Simulation summary

Bi₂Sb₂Ga₂Te₉, substitutional tin impurity at the antimony site in a sheet, 1 in 4 by SCAN+rVV10 → WF 5.00 eV
RbAmCO₅ (P6₃/mmc) by N12 → maximum atom-resolved spin moment 4.358 Bohr magnetons
MgLaZnIn (F4̄3m) by r2SCAN → ΔH_f -0.40 eV per atom
Sb₆SeTe₈ (C2/m), 2D slab, 2 layers by PBEsol+D3(BJ) → calculated energy gap 0.38 eV
LiSr₄Ta₂NbO₁₂ (I4/mmm) by mBEEF → ΔH_f -3.14 eV per atom
Fe4CoAl (P4/mmm), (101) surface, 10.7 Å film by HSE06 → magnetic moment per atom 2.22 μ_B/atom
Ca₃ZnAl₃Sn₂ (P31m), substitutional antimony impurity at the tin site, 1 in 12 by PBEsol → substitution energy -0.41 eV
Mo₂RhCo₅ (Amm2) by PBEsol → maximum atom-resolved spin moment 0.484 Bohr magnetons
Ti₆WIr₅ (Cmmm), neutral iridium-site vacancy (site 3 of 3), 36-atom cell, from the pure elements by r2SCAN+SOC (remark: doubtful: it includes the strain energy of another functional's geometry) → formation enthalpy 1.46 eV
PdCuSn₂ (P3̄m1), (112̄0)-oriented surface, 8.2 Å film by MACE-MPA-0 (machine-learned potential) → γ_surf 0.76 J/m2
PdAl (P213), Au substituting for Pd, 1 in 16 by r2SCAN (remark: doubtful) → substitution energy 0.71 eV
Ra₂SrPtO₆ (Fm3̄m), substitutional lutetium impurity at the radium site, 1 in 8 by r2SCAN → lattice constant a 8.583 angstrom, average bond length at the dopant site (12 nearest neighbors) 2.831 angstrom, volume change per atom -2.400 %
Rh₂ZnIn₂ (P4/mbm) by rev-vdW-DF2 → density of electronic states g(E) within roughly 0.4 eV on either side of the Fermi level 0.417 states/eV per atom
BaZrO₃ (I4/mcm), substitutional calcium impurity at the zirconium site, 8.33% Ca by PBEsol (remark: doubtful: the moment doesn't fit the electron count, so bands are partly filled on this k-mesh) → total spin moment m_s of the cell 1.838 Bohr magnetons, maximum atom-resolved spin moment 0.089 Bohr magnetons
CdZn3Se4 (Amm2) by DD-r2SCANH → calculated largest energy gap near the Fermi level 2.355 eV, calculated energy gap between occupied and unoccupied states 2.355 eV [observed: CdZn3Se4 (alloy, F-43m): band gap = 2.46 eV (film, 15 K, photoluminescence)]
ZnTa₂O₆ (Imm2), (100)-oriented surface, 5.6 Å film by HSE06 → calculated smallest valence-to-conduction band gap at the same k-point 5.413 eV [observed: bulk ZnTa2O6 (Pbcn): band gap = 4.36 eV]
AlPS4 (C2/m), sheet, 2 layers by HSE06+D3 → calculated energy gap 3.27 eV
Cu2HgSnTe4 (I-42m), Mo substituting for Sn, 1 in 4 by r2SCAN+rVV10 → calculated energy gap between occupied and unoccupied states 0.000 eV
body-centered cubic Ta, (001)-oriented surface, 4.9 Å film by EAM (force field) → γ_surf 2.29 J/m2 [observed: Ta (bcc, Im-3m): mean surface energy = 2.8 J/m²]
CoAl₂ (P4/mmm) by HSEsol → density of electronic states g(E) within roughly 0.4 eV on either side of the Fermi level 0.292 states/eV per atom
La₂Ni₂Sn (P4/mbm), (100)-oriented surface, 7.5 Å film by HSE06 (remark: doubtful: it includes the strain energy of another functional's geometry) → γ_surf 1.12 J/m2
Au4Ag3In2, (001) film, about 8 Å thick (on the ordered crystal's own axes), with Ni for the outermost Ag by HSE06 → density of electronic states g(E) within roughly 0.2 eV on either side of the Fermi level 0.339 states/eV per atom
NaLiWO₄ (R3) by MACE-MPA-0 (machine-learned potential) → bulk elastic modulus 33 GPa
La8Sb3As2S3 (C2/m) by MACE-MPA-0 (machine-learned potential) → ΔH_f -1.65 eV per atom
SnPt2S2Se4 (C2/m), sheet, 1 layer by r2SCAN → E_vac − E_CBM 4.49 eV
Sc₄SiPS₂ (I4̄m2), (100)-oriented surface, 7.9 Å film by r2SCAN → mean nearest-neighbour distance 2.589 angstrom, slab thickness d between the centres of the outermost atoms 5.603 angstrom, smallest interatomic separation 2.512 angstrom
Nb₄AlB (P4/mcc), (101)-oriented surface, 7.7 Å film by HSE06 (remark: doubtful: it includes the strain energy of another functional's geometry) → γ_surf 2.76 J/m2
Pd₂AuGa₂ (P4/mbm), substitutional cadmium impurity at the gold site, 1 in 6 by r2SCAN → lattice constant a 7.175 angstrom, c-axis lattice parameter 3.001 angstrom, average bond length at the dopant site (14 nearest neighbors) 2.993 angstrom, volume change per atom 0.504 %
CaH₄O₂Br₂ (C2/m) by HSE06+BSE → E_b^exc of the direct-exciton ground state 1.083 eV, energy of the first bright exciton 5.212 eV, strong optical absorption onset E_onset at 10 μm⁻¹ 5.061 eV, reflectivity at 589 nm 7.505 %, index of refraction n for 589 nm light 1.755
GaBNP (P3m1), (112̄0)-oriented surface, 6.4 Å film by r2SCAN → calculated energy gap 1.83 eV
Ag6Te2Se6BrCl (R3m) by r2SCAN → electron effective mass 0.24 m₀
NaMg₂AlSe₄ (I4̄2m) by OFR2 → electron effective mass 0.22 m₀